Calculated properties

| Formula | Space group | System | Method | Remark | Result | experiment |
|---|---|---|---|---|---|---|
| Ca₆N₂AsP | Pmn2₁ | - | PBE | - | effective mass of electrons 0.42 m₀ | - |
| W2MoGeSi5 | Cm | - | SevenNet-0 (machine-learned potential) | - | volume 14.0 Å³ per atom | - |
| ordered AlP₀.₈As₀.₂ | I4̄ | - | revPBE | - | average electronic part of the relative permittivity 8.283; mean long-wavelength refractive index 2.878 | - |
| Ge₂BiSbTe₅ | Cm | (010) facet, film thickness 6.1 Å | PBEsol | - | VBM depth below vacuum 4.49 eV | - |
| HgZn₂Te₃ | P3m1 | (112̄0) facet, film thickness 4.4 Å | HSE06@PBE | - | E_vac − E_CBM 3.04 eV | - |
| InGaO3 | Cm | - | PBEsol | - | volume 12.0 Å³ per atom | InGaO3 (P63/mmc): volume 11.42 Å³/atom (diffraction) |
| Mo₃Co₃Ge₂Si₂ | Pm | - | LDA | - | calculated energy band gap 0.00 eV | - |
| chromium monosilicide | P2₁3 | (001) facet, film thickness 9.1 Å | r2SCAN | doubtful | density of electronic states g(E) within roughly 0.2 eV on either side of the Fermi level 0.931 states/eV per atom | - |